First-principles data

| compound | space group | case | observed | functional | remark | result |
|---|---|---|---|---|---|---|
| Pd4Se3S5 | P3m1 | - | - | rVV10 | - | volume 19.3 Å³ per atom |
| YbCs2Cl4 | I4/mmm | (001) in-plane biaxial strain of +1.5% | - | hybrid DFT (HSE06) | without LO-TO splitting | highest zone-center phonon 206 cm⁻¹ |
| CuNaC2 | P4/mmm | +2% equibiaxial strain in (110), other strain components zero | - | vdW-DF-cx | - | energy relative to the unstrained cell 9.456 meV/atom; mean in-plane stress, positive in tension 4.285 GPa |
| Ga2Cd2AgCuSe6 | P1 | - | - | hybrid DFT (HSE06) | - | volume 25.4 Å³ per atom |
| SbTe2Se3 | Pm | - | - | DFT (r2SCAN) | - | volume 28.7 Å³ per atom |
| Ti3TaC4 | Pm-3m | - | - | r2SCAN-L | - | formation energy -0.98 eV per atom |
| Bi2SeO6 | Ccce | - | - | MACE-MPA-0 (machine-learned potential) | - | lowest optical phonon at the zone centre (negative if imaginary) 56.30 cm⁻¹ |
| Ga4CuNi2 | I4/mmm | - | - | DFT (LDA) | - | volume 13.1 Å³ per atom |
| ScGaAl2N4 | P3m1 | -0.5% uniaxial strain along [0001] | - | DFT (r2SCAN) | - | volume 11.6 Å³ per atom |
| NaGaAsH | P3m1 | - | - | DFT (LDA) | - | calculated band gap 1.11 eV |
| GaCdSbSe | R3m | (0001) in-plane biaxial strain of -1% | - | r2SCAN0 | - | calculated smallest direct gap 1.723 eV |
| ScAlCO | P63mc | - | ScAlCO (R-3m): volume 11.55 Å³/atom (293 K, diffraction) | DFT (LDA) | - | volume 11.2 Å³ per atom |
| AlIn2N3 | P-3m1 | external pressure of 9 GPa | - | WC | - | calculated band gap 1.44 eV |
| FrTl2NbSe3S | Cm | - | - | PET-MAD-S 1.6 (machine-learned potential) | - | volume 34.5 Å³ per atom |
| FeSbO4 (iron antimonate) | Cmmm | - | - | DFT (r2SCAN) | - | volume 11.1 Å³ per atom |
| α-zirconium | P6_3/mmc | - | - | BLYP | - | density of states within about 0.4 eV of the Fermi level 1.294 states/eV per atom |